Q: What does PW91 give for Ga3P2As (space group P3m1)?
A: The electron effective mass is 0.09 electron masses.

Task: estimate the rev-vdW-DF2 result for ordered Sn0.5Ge0.5Se (space group Pmc2_1) (remark: doubtful: the k-points may have missed a band edge, or a crossing of bands).
Answer: electron effective mass 0.48 electron masses

Task: estimate the DFT-LDA result for MoSSe (space group P-6m2) (+1% uniaxial strain parallel to [11-20]).
Answer: electron effective mass 0.62 electron masses

Q: What does DFT (PBEsol) give for YScAl2O6 (space group P2_1/c)?
A: The electron effective mass is 0.47 electron masses.

Q: What does DFT (PBEsol) give for Sc3GaAl2N6 (space group Cm) (applied [100]–[001] shear of +3.38%)?
A: The electron effective mass is 1.05 electron masses.

Task: estimate the DFT (PBEsol) result for Cs4CdAsP (space group R3m).
Answer: electron effective mass 0.28 electron masses

Q: What does GFN1-xTB (tight binding) give for ordered Ge0.5Si2.5N4 (space group I-4) (+1.5% biaxial strain parallel to (100))?
A: The electron effective mass is 0.88 electron masses.

Q: What does r2SCAN meta-GGA give for ordered LiCl0.75Br0.25 (space group C2/m) (+2.4% biaxial strain parallel to (010))?
A: The electron effective mass is 0.46 electron masses.

Task: estimate the r²SCAN+rVV10 result for GaB3N2P2 (space group P3m1) (at the lattice parameters of AlB3N2P2).
Answer: electron effective mass 0.33 electron masses

Task: estimate the DFT (PBE) result for an isolated sheet of TaNbSe2S2I4 (uniaxial strain of +3% in the sheet plane, transverse to the shortest primitive vector) (remark: doubtful).
Answer: electron effective mass 1.09 electron masses

Q: What does AM05 give for wurtzite AlSb (space group P63mc) (+1.5% biaxial strain in the (0001) plane)?
A: The electron effective mass is 0.15 electron masses.
Experiment gives unstrained AlSb (zincblende, F-43m) an electron mass of 0.39 m_e.

Task: estimate the DFT (PBEsol) result for ordered Si0.5Ge0.5 (space group Cm) (remark: doubtful).
Answer: electron effective mass 0.27 electron masses

Task: estimate the rev-vdW-DF2 result for Al2Ge4O11 (space group P-1) (uniaxially strained by +1% along [010], zero transverse strain).
Answer: electron effective mass 0.43 electron masses

Q: What does DFT (PBEsol) give for MgGeNP (space group P3m1) (-1% uniaxial strain parallel to [11-20])?
A: The electron effective mass is 0.30 electron masses.

Task: estimate the DFT (PBEsol) result for NaLi3H8N4 (space group C2).
Answer: electron effective mass 0.52 electron masses

Task: estimate the DFT (PBE) result for R-Nb2O5 (+2% uniaxial strain parallel to [100]).
Answer: electron effective mass 0.56 electron masses
When Nb2O5 (α) is measured, the electron mass is 4 m_e (oxygen-deficient, n-type, Seebeck effect).

Task: estimate the r²SCAN+rVV10 result for a sheet of ScTeCl (+2% uniaxial strain along a shortest lattice vector).
Answer: electron effective mass 0.86 electron masses

Q: What does GLLB-SC give for Pb2HfSnO6 (space group Fm-3m) (pressurized to 4.5 GPa)?
A: The electron effective mass is 0.34 electron masses.

Task: estimate the PBE+D4 result for AlB3N4 (space group Imm2) (remark: doubtful).
Answer: electron effective mass 0.96 electron masses

Q: What does DFT-LDA give for MgSiN2 (space group P3m1)?
A: The electron effective mass is 0.31 electron masses.

Q: What does DFT-LDA give for ordered Ga0.75Al0.25N (space group C2/m) (at the lattice parameters of Sc3AlN4) (remark: doubtful: the gap is so narrow that the bands may be inverted)?
A: The electron effective mass is 0.23 electron masses.

Task: estimate the r²SCAN+D3(BJ) result for YInO3 (space group R32).
Answer: electron effective mass 0.35 electron masses

Q: What does DFT (PBEsol) give for Au2BiGaO4 (space group P-3m1) (remark: doubtful: the gap is so narrow that the bands may be inverted)?
A: The electron effective mass is 0.45 electron masses.

Task: estimate the DFT (PBE) result for Ca3ZnF8 (space group Cmmm).
Answer: electron effective mass 0.62 electron masses

Q: What does DFT (PBEsol) give for cubic SrTiO3 (space group Pm-3m)?
A: The electron effective mass is 0.54 electron masses.
Measurements on it find an electron mass of 1.5 mₑ (a cyclotron mass, at a low temperature, by quantum oscillations, on electron-doped single crystals).

Task: estimate the DFT (PBE) result for Al3GaSb2As2 (space group Fmm2) (+1.6% biaxial strain parallel to (001)).
Answer: electron effective mass 0.06 electron masses

Q: What does DFT (PBE) give for Bi2FeAlO6 (space group R-3) (remark: doubtful)?
A: The electron effective mass is 2.85 electron masses.

Task: estimate the LAK result for K2Na2H4SeS3 (space group Cm) (applied [100]–[010] shear of +4.5%).
Answer: electron effective mass 0.38 electron masses

Task: estimate the PBE+D4 result for BiSbS3 (space group Cc).
Answer: electron effective mass 0.40 electron masses

Q: What does SCAN give for TaNSe (space group C2/m)?
A: The electron effective mass is 0.78 electron masses.

Task: estimate the DFT (PBE) result for KLiTa2O6 (space group R3m) (remark: doubtful).
Answer: electron effective mass 1.34 electron masses

Task: estimate the WC result for CaMgAsI (space group Pmm2).
Answer: electron effective mass 0.21 electron masses